DFT results

We ran HSE06 on BNH (P3m1) and found that its calculated electronic band gap is 6.8 eV.
When rhombohedral RaBaS2 (R-3m) is calculated with HSE06, the calculated electronic band gap is 3.2 eV.
When Cs2AgBi (Cmcm) is calculated with G0W0 with spin-orbit coupling, the calculated electronic band gap is 1.6 eV.
When rhombohedral Tl2ThCl6 (R-3) is calculated with HSE06, the calculated electronic band gap is 5.2 eV.
We ran HSE06 on B2S3 (P1) and found that its calculated electronic band gap is 3.3 eV. Experiment gives B2S3 (phase not stated) a band gap of 3.7 eV.
We ran r2SCAN on tetragonal LaPt3Si (P4mm) and found that its calculated electronic band gap is 0.0 eV. In experiments on it, the band gap is 0 eV (a metal, no gap).
We ran r²SCAN+rVV10 on CsNbF6 (R-3) and found that its calculated electronic band gap is 6.2 eV.
When Yb2MgF6 (P21/c) is calculated with HSE06, the calculated electronic band gap is 2.3 eV.
When I2O5 (P21/c) is calculated with G0W0 with spin-orbit coupling, the calculated electronic band gap is 4.4 eV.
When monoclinic Cs3CuTiS4 (P2/c) is calculated with r2SCAN, the calculated electronic band gap is 2.2 eV.
When rhombohedral CsVNF3 (R3m) is calculated with HSE06, the calculated electronic band gap is 5.4 eV.
We ran HSE06 on 2H-WTe2 and found that its calculated electronic band gap is 1.2 eV. When WTe2 (1T' monolayer, Pmn21) is measured, the band gap is 0.06 eV (monolayer, film, ARPES).